GFN1-xTB (tight binding) run on cubic ordered Sn0.5Ge0.5 in F-43m, No. 216 finished: longitudinal sound velocity v_l (polycrystalline) = 4.118 km/s, v_t (polycrystal) = 2.007 km/s, Debye characteristic temperature from elastic data = 220.4 K
r2SCAN meta-GGA run on rhombohedral La4Hf3ZrO14 in R-3m, No. 166 finished: longitudinal sound velocity v_l (polycrystalline) = 6.329 km/s, v_t (polycrystal) = 3.538 km/s, Debye characteristic temperature from elastic data = 483.7 K
PET-OMat-S+D3(BJ) (machine-learned potential) run on Y2ZnS4 thiospinel finished: longitudinal sound velocity v_l (polycrystalline) = 5.318 km/s, v_t (polycrystal) = 2.690 km/s, Debye characteristic temperature from elastic data = 315.3 K
DFT (PBEsol) run on monoclinic Na4MgCdCl8 in P2/m, No. 10 finished: longitudinal sound velocity v_l (polycrystalline) = 4.088 km/s, v_t (polycrystal) = 2.151 km/s, Debye characteristic temperature from elastic data = 253.5 K
DFT (PBE) run on NaCl-type LuN finished: longitudinal sound velocity v_l (polycrystalline) = 5.624 km/s, v_t (polycrystal) = 3.513 km/s, Debye characteristic temperature from elastic data = 486.8 K
PET-MAD-S 1.6 (machine-learned potential) run on B2 AlCo in Pm-3m finished: longitudinal sound velocity v_l (polycrystalline) = 7.444 km/s, v_t (polycrystal) = 4.751 km/s, Debye characteristic temperature from elastic data = 694.4 K [lab value: Debye temperature 630 K (calorimetric, adiabatic low-temperature calorimetry)]
DFT (PBEsol) run on monoclinic AlInB3N5 in Cm, No. 8 finished: longitudinal sound velocity v_l (polycrystalline) = 9.749 km/s, v_t (polycrystal) = 5.618 km/s, Debye characteristic temperature from elastic data = 921.0 K
DFT (PBE) run on orthorhombic Zn3CdS3Se in Amm2, No. 38 finished: longitudinal sound velocity v_l (polycrystalline) = 4.597 km/s, v_t (polycrystal) = 2.400 km/s, Debye characteristic temperature from elastic data = 283.6 K
DFT (PBE) run on cubic SnF2 in Fm-3m, No. 225 finished: longitudinal sound velocity v_l (polycrystalline) = 4.246 km/s, v_t (polycrystal) = 1.742 km/s, Debye characteristic temperature from elastic data = 229.2 K [lab value: SnF2 (monoclinic, C2/c): Debye temperature 198.4 K (single crystal, 293 K, from elastic constants, from Hill average velocities)]
DFT (PBEsol) run on periclase (MgO) finished: longitudinal sound velocity v_l (polycrystalline) = 9.611 km/s, v_t (polycrystal) = 5.964 km/s, Debye characteristic temperature from elastic data = 930.0 K [lab value: longitudinal speed of sound 9.709 km/s (rock salt, 293 K, Hill average of single-crystal constants, resonance), transverse speed of sound 6.049 km/s (rock salt, 300 K, Hill average of single-crystal elastic constants, ultrasonic pulse), Debye temperature 945 K (300 K, from elastic constants)]
PET-OMat-S+D3(BJ) (machine-learned potential) run on triclinic Ga5SbP3As in P1, No. 1 finished: longitudinal sound velocity v_l (polycrystalline) = 5.173 km/s, v_t (polycrystal) = 3.011 km/s, Debye characteristic temperature from elastic data = 353.9 K
rigid-ion Morse (force field) run on cubic Sr2ZrSnO6 in Fm-3m, No. 225 finished: longitudinal sound velocity v_l (polycrystalline) = 7.144 km/s, v_t (polycrystal) = 4.064 km/s, Debye characteristic temperature from elastic data = 559.1 K
GFN1-xTB (tight binding) run on SnSi9Ge2 in Fmm2 finished: longitudinal sound velocity v_l (polycrystalline) = 6.266 km/s, v_t (polycrystal) = 3.183 km/s, Debye characteristic temperature from elastic data = 367.2 K
DFT-LDA run on monoclinic GaAl3Sb2As2 in Pm, No. 6 finished: longitudinal sound velocity v_l (polycrystalline) = 5.003 km/s, v_t (polycrystal) = 2.841 km/s, Debye characteristic temperature from elastic data = 321.0 K
PET-OMat-S (machine-learned potential) run on face-centered cubic La finished: longitudinal sound velocity v_l (polycrystalline) = 2.394 km/s, v_t (polycrystal) = 1.324 km/s, Debye characteristic temperature from elastic data = 132.2 K [lab value: Debye temperature 139 K (β, A1); La (hexagonal, P63/mmc): longitudinal speed of sound 2770 m/s (293 K); La (α, P63/mmc): transverse speed of sound 1540 m/s]
DFT (PBE) run on K3RbNi2O4 in Amm2 finished: longitudinal sound velocity v_l (polycrystalline) = 3.869 km/s, v_t (polycrystal) = 2.130 km/s, Debye characteristic temperature from elastic data = 254.2 K
EAM (force field) run on face-centered cubic Au finished: longitudinal sound velocity v_l (polycrystalline) = 3.253 km/s, v_t (polycrystal) = 1.195 km/s, Debye characteristic temperature from elastic data = 157.2 K [lab value: longitudinal speed of sound 3.24 km/s (polycrystal, 295 K), transverse speed of sound 1.176 km/s (298 K, quasi-isotropic), Debye temperature 165 K (low-temperature value)]
DFT (PBEsol) run on half-Heusler ScAuSn in F-43m finished: longitudinal sound velocity v_l (polycrystalline) = 4.309 km/s, v_t (polycrystal) = 2.346 km/s, Debye characteristic temperature from elastic data = 277.8 K
PBE+D3(BJ) run on zinc-blende AlSb finished: longitudinal sound velocity v_l (polycrystalline) = 4.701 km/s, v_t (polycrystal) = 2.629 km/s, Debye characteristic temperature from elastic data = 283.1 K [lab value: longitudinal speed of sound 4.85 km/s (298 K), transverse speed of sound 2.84 km/s, Debye temperature 292 K (zincblende, 300 K)]
MACE-MPA-0 (machine-learned potential) run on In3GaPAs2Sb in Pm finished: longitudinal sound velocity v_l (polycrystalline) = 4.000 km/s, v_t (polycrystal) = 2.094 km/s, Debye characteristic temperature from elastic data = 227.7 K
DFT (PBEsol) run on Hf2NbMo3N6 in P-62m finished: longitudinal sound velocity v_l (polycrystalline) = 7.470 km/s, v_t (polycrystal) = 4.354 km/s, Debye characteristic temperature from elastic data = 655.5 K
PBE+D3(BJ) run on monoclinic TeSe11 in C2, No. 5 finished: longitudinal sound velocity v_l (polycrystalline) = 3.146 km/s, v_t (polycrystal) = 1.864 km/s, Debye characteristic temperature from elastic data = 210.2 K
DFT (PBEsol) run on L12 FeNi3 finished: longitudinal sound velocity v_l (polycrystalline) = 6.390 km/s, v_t (polycrystal) = 3.478 km/s, Debye characteristic temperature from elastic data = 525.5 K [lab value: FeNi3 (phase not stated): Debye temperature 400 K (calorimetric, approximate value, specific heat)]
MACE-MPA-0 (machine-learned potential) run on rock-salt NaCl in Fm-3m, No. 225 finished: longitudinal sound velocity v_l (polycrystalline) = 4.347 km/s, v_t (polycrystal) = 2.588 km/s, Debye characteristic temperature from elastic data = 298.6 K [lab value: longitudinal speed of sound 4.5 km/s (halite), transverse speed of sound 2.58 km/s (298 K, isotropic medium value), Debye temperature 321 K (from elastic constants)]